First-principles data

Calculations on InOF (space group Fddd) with DFT-PBE yield an a of 7.170 Å, a lattice parameter b of 8.503 Å, a cell length c of 10.36 Å, a volumetric mass density of 6.303 g/cc and a ⟨dNN⟩ of 2.170 Å. Experimentally, it has a = 7.039, b = 8.356, c = 10.186 Å (diffraction, on the paper's own axes) and a density of 6.6 g/cm³.
With DFT-PBEsol, we obtain for Ag2CuSn (space group P3m1) (under 2 GPa) an atomic volume of 17.2 Å3/atom.